r²SCAN gives lutetium scandate [P63cm] a ρ_calc of 6.86 g/cm^3, an E_compound − E_competing phases of 40 meV/atom and a cohesive energy of 7.16 eV/atom.
r²SCAN+rVV10 gives LiAl(CO3)2 [R-3] a calculated E_g of 5.43 eV.
r²SCAN gives Th4N5 [R-3m] a specific surface energy of the easiest face in its most favourable termination of 1.00 J m-2 and a work function ϕ of the energetically favoured termination of the easiest-to-form crystal face of 3.20 eV.
r²SCAN predicts that Sc16Pt7Ge8 [Pm] has a volume of 19.6 Å3/atom.
r²SCAN+D4 gives (C16H17ONSe)(C16H17O2N) [P1] a net magnetization of 0.00 μB per atom.
r²SCAN predicts that Mg2PtAl [P63/mmc] has an average energy of a set of vacancies of 1.51 eV.
r²SCAN predicts that NaNbO2 [P63/mmc] has a volume of 10.9 Å3/atom. Measurements on it find a volume of 11.01 Å³/atom (diffraction).
r²SCAN+U gives Li2MnSc2O5 [C2/m] a volume of 10.2 Å3/atom.